DFT results

Task: estimate the PET-OMat-S (machine-learned potential) result for Ba2Sr2Mg4Si3Ge (space group #107).
Answer: energy of formation -0.42 eV per atom

Q: What does PET-OMat-S (machine-learned potential) give for MgScPt (space group Cmcm) (-4.5% biaxial strain in the (001) plane, other dimensions held) (remark: without LO-TO splitting)?
A: The top optical phonon is 397 cm⁻¹.

Task: estimate the optB86b-vdW result for RuPt3 (space group #65).
Answer: volume 14.9 Å³ per atom

Q: What does PBEsol+DMFT give for Z-phase TaCrN (+1% biaxial strain in the (100) plane)?
A: The largest lasting moment of a d shell in the paramagnet is 0.109 μB, the largest instantaneous moment of a d shell is 1.880 μB and the mass enhancement of the quasiparticles is 1.202.

Q: What does GW (G₀W₀@r²SCAN) give for RbPbTlBr6 (space group #149) (+0.75% biaxial strain in the (11-20) plane)?
A: The calculated band gap is 3.39 eV.

Task: estimate the PBEsol result for MgHfAuZn (space group #216) (remark: without LO-TO splitting).
Answer: top optical phonon 253 cm⁻¹

Q: What does PBEsol give for Ba4ZnCd (space group #10)?
A: The volume is 41.9 Å³ per atom.

Q: What does rev-vdW-DF2 give for AlB2-type ZrB2 (space group #191) (remark: without LO-TO splitting)?
A: The top optical phonon is 772 cm⁻¹.

Task: estimate the r2SCAN result for otavite (CdCO3) (space group #167).
Answer: elastic constant C33 106.2 GPa, elastic constant C44 37.12 GPa, Poisson's ratio (Hill average) 0.347, longitudinal speed of sound in a polycrystal 5.608 km/s, transverse speed of sound in a polycrystal 2.711 km/s and elastic Debye temperature 401.0 K

Task: estimate the N12 result for Cd4MgZnSe5Te (space group Cm) (-2% biaxial strain in the (001) plane).
Answer: energy relative to the unstrained cell 5.271 meV/atom and mean in-plane stress, positive in tension -1.379 GPa

Task: estimate the PBEsol result for TiWAl (space group I4mm).
Answer: calculated band gap 0.00 eV

Task: estimate the r2SCAN result for ZnAl2SnN4 (space group I-42m).
Answer: energy of formation -0.83 eV per atom

Q: What does PBEsol give for RhPt5 (space group C2/m) (+3.6% uniaxial strain along [100], other dimensions held) (remark: without LO-TO splitting)?
A: The top optical phonon is 193 cm⁻¹.

Q: What does HSE06 give for A15 Ta3Au (space group Pm-3n) (+0.5% uniaxial strain along [001])?
A: The calculated band gap is 0.00 eV.
In experiments on unstrained Ta3Au (A15, Pm-3n), the band gap is 0 eV (a metal, no gap).

Q: What does SG4 give for In2Ga2P3Sb (space group #35)?
A: The energy of formation is -0.14 eV per atom.

Task: estimate the DD-r²SCANH result for rhombohedral Al4C3 (+0.75% biaxial strain in the (11-20) plane).
Answer: calculated band gap 2.34 eV
In experiments on unstrained Al4C3 (R-3m), the band gap is 2.3 eV (single crystal, optical absorption).